Simulation summary

[r2SCAN+SOC] ordered Zr2CS0.5Se0.5 (P-6m2, no. 187): mean atomic volume = 16.0 A^3/atom
[DFT (PBEsol)] rubidium potassium sulfide RbKS (P4/nmm, no. 129): mean atomic volume = 32.4 A^3/atom
[DFT-LDA] layered LiMoO2 (R-3m, no. 166): mean atomic volume = 8.6 A^3/atom
[rVV10] InSbGeSe4 (R3m): mean atomic volume = 26.3 A^3/atom
[Stillinger-Weber (force field)] ordered Hg0.5Zn0.5S (Pna2_1, no. 33), -1% (001) biaxial strain: mean atomic volume = 22.1 A^3/atom
[r2SCAN0] wurtzite BP (P63mc), +1.5% biaxial strain in the (10-10) plane: mean atomic volume = 11.8 A^3/atom; vs observed: unstrained BP (F-43m): volume 11.77 Å³/atom (diffraction)
[r2SCAN meta-GGA] Li4HF3 (Pm-3m, no. 221): mean atomic volume = 8.0 A^3/atom
[DFT (PBEsol)] LuGa3SiGe3O14 (C2/m): mean atomic volume = 9.8 A^3/atom
[r2SCAN meta-GGA] sodium beryllium antimonide NaBe4Sb3 (R-3m, no. 166): mean atomic volume = 20.3 A^3/atom
[DFT-LDA] Mo2RhNi (P4/mmm): mean atomic volume = 13.3 A^3/atom
[SevenNet-0 (machine-learned potential)] Cs5AuSOSe (P4mm, no. 99): mean atomic volume = 45.5 A^3/atom
[DFT (PBEsol)] Ti3Ni3GeSi2 (P-62m, no. 189): mean atomic volume = 13.1 A^3/atom
[HISS] SnSi6C (Pm, no. 6), -1.5% (100) biaxial strain: mean atomic volume = 17.8 A^3/atom
[r2SCAN+D3(BJ)-ATM] calcium magnesium oxide CaMgO2 (Pmmn, no. 59): mean atomic volume = 11.5 A^3/atom
[vdW-DF-cx] molybdenum iridium silicide Mo2IrSi3 (P4/mmm, no. 123), +2% (110) biaxial strain: mean atomic volume = 13.9 A^3/atom
[Stillinger-Weber (force field)] 2H-ZnS, +2% (10-10) biaxial strain: mean atomic volume = 20.1 A^3/atom; vs observed: unstrained ZnS (P63mc): volume 19.81 Å³/atom (diffraction)
[DFT (PBEsol)] CaPb2MoO6 (C2/m): mean atomic volume = 13.9 A^3/atom
[DFT (PBEsol)] ZrAuIn (P63mc): mean atomic volume = 20.4 A^3/atom
[PET-OMat-S (machine-learned potential)] ordered AgInSe1.5S0.5 (Pm, no. 6): mean atomic volume = 28.3 A^3/atom
[Stillinger-Weber (force field)] Hg2Zn3S5 (R3m), +2% uniaxial strain along [11-20]: mean atomic volume = 21.9 A^3/atom
[DFT (PBEsol)] silver copper indium telluride AgCuIn2Te4 (I-42m, no. 121), +2% (001) biaxial strain: mean atomic volume = 31.6 A^3/atom
[rVV10] H3BOF4 (P-1, no. 2), P = 6 GPa: mean atomic volume = 7.6 A^3/atom; vs observed: H3BOF4 (P-1) at ambient pressure: volume 9.84 Å³/atom (diffraction)
[AM05] calcium gold arsenide CaAuAs (P6_3mc, no. 186): mean atomic volume = 21.8 A^3/atom
[DFT (PBEsol)] chromium gold selenide CrAuSe4 (P2/m, no. 10): mean atomic volume = 21.3 A^3/atom
[DFT (PBEsol)] iron platinum rhodium germanide FePtRhGe (F-43m, no. 216): mean atomic volume = 13.8 A^3/atom
[AM05] NaAuF2 (R-3m): mean atomic volume = 15.3 A^3/atom
[r2SCAN+D3(BJ)] H2InI5 (P1, no. 1): mean atomic volume = 36.3 A^3/atom
[DFT (PBEsol)] Ti2InAl (I-4m2): mean atomic volume = 17.4 A^3/atom
[HISS] HgIn4As4Se (R3m, no. 160): mean atomic volume = 28.1 A^3/atom
[r2SCAN meta-GGA] indium aluminum gallium antimonide In3AlGa2Sb6 (P31m, no. 157): mean atomic volume = 32.1 A^3/atom
[r2SCAN meta-GGA] ordered Sc3Al0.5Ga0.5Si2 (C2/m, no. 12): mean atomic volume = 18.7 A^3/atom
[TM] Ta2Si (I4/mcm): mean atomic volume = 15.9 A^3/atom